Computed values

## TlBe<sub>2</sub>NpCl<sub>8</sub> (R-3), 237Np Mössbauer spectroscopy
DFT-r2SCAN results
Np isomer shift relative to NpAl<sub>2</sub>: 31 mm/s

## Ti<sub>3</sub>CO<sub>2</sub> (Fddd)
DFT-r2SCAN results
imaginary part of the dielectric constant due to interband transitions at 3 eV: 3.8
imaginary part of the dielectric constant due to interband transitions at 5 eV: 5.2

## Ca<sub>4</sub>Pd<sub>3</sub>Zn (I4/mcm)
DFT-r2SCAN results
mean imaginary part of the interband dielectric function from 800 to 2500 nm: 41

## Ba5Co5O14 (C2)
r2SCAN+U results
DOS effective mass m<sub>d</sub>* of the conduction band: 9.4 mₑ
effective density of states in the conduction band at room temperature: 7.2e+20 cm⁻³
gap to the next-higher conduction band in the same spin channel: 0.00 eV
energy of the opposite-spin conduction band minimum above the CBM: 0.38 eV
hole effective mass: 3.9 mₑ
valence-band density-of-states effective mass: 3.9 mₑ

## Y<sub>2</sub>Ni<sub>4</sub>ZnGa<sub>3</sub> (P-4m2)
DFT-r2SCAN results
mean Bader basin volume V<sub>Bader</sub> of Y: 15.2 Å3
mean Bader basin volume V<sub>Bader</sub> of Ni: 16.1 Å3
mean Bader basin volume V<sub>Bader</sub> of Zn: 14.9 Å3
mean Bader basin volume V<sub>Bader</sub> of Ga: 16.5 Å3

## BaIrCuAl<sub>5</sub> (Imm2)
DFT-r2SCAN results
average Ba Bader charge: 1.17 e
average Ir Bader charge: -4.56 e
average Cu Bader charge: -2.73 e
average Al Bader charge: 1.22 e

## C<sub>24</sub>H<sub>20</sub>N<sub>4</sub>O<sub>4</sub> (P-1)
r2SCAN+rVV10 results
average C Bader charge: 0.29 e
average H Bader charge: 0.18 e
average O Bader charge: -1.27 e
average N Bader charge: -1.37 e

## Pa2IBr8 (C2/m)
r2SCAN+rVV10 results
first-neighbor distance r(Pa–Br): 2.65 Å
first-neighbor distance r(Pa–I): 3.10 Å

## AlPSe<sub>3</sub>S (P1)
DFT-HSE06 results
calculated band-gap energy: 2.33 eV

## Cs<sub>2</sub>SnBr<sub>5</sub>Cl (I4mm)
r2SCAN+rVV10 results
electric field gradient (EFG) V<sub>zz</sub> at chlorine nuclei: 16.6 ×10²¹ V/m²
η of the EFG at Cl: 0.00
modulus of the chlorine nuclear quadrupole coupling e²Qq/h: 32.8 MHz
highest Cl NQR frequency: 16.4 MHz

## C<sub>9</sub>H<sub>8</sub>N<sub>2</sub>O (P2<sub>1</sub>)
r2SCAN+rVV10 results
cell volume per atom: 8.7 A^3/atom
observed: volume = 9.17 Å³/atom (130 K, diffraction)

## MgUB<sub>2</sub>O<sub>7</sub> (Pbcm)
DFT-r2SCAN results
hull distance: 0.0 meV/atom
E<sub>coh</sub>: 6.53 eV/atom
volumetric mass density: 4.64 g/cc
formation energy E<sub>f</sub> calculated with spin–orbit coupling (SOC): -2.960 eV/atom
observed: density = 4.7 g/cm³ (orthorhombic, X-ray diffraction)

## VNiRuRh (Pmmm)
DFT-r2SCAN results
remark: metallic, and in good metals electrons carry most of the heat
Pugh's ductility index (B/G): 1.93
v<sub>l</sub>: 6.69 km/s
shear wave velocity: 3.71 km/s
average sound velocity: 4.13 km/s
Debye temperature: 528 K
κ<sub>L</sub>,min: 1.4 W/mK

## MgGaON (Pca21)
DFT-r2SCAN results
Pugh's ductility index (B/G): 2.09
v<sub>l</sub>: 7.57 km/s
shear wave velocity: 4.10 km/s
average sound velocity: 4.57 km/s
Debye temperature: 599 K
κ<sub>L</sub>,min: 1.7 W/mK

## TaNbCo<sub>6</sub> (Pmm2)
DFT-r2SCAN results
magnetization M: 0.00 μB per atom

## Cu<sub>2</sub>Nb<sub>3</sub>S<sub>6</sub> (P3m1)
r2SCAN+rVV10 results
magnetization M: 0.01 μB per atom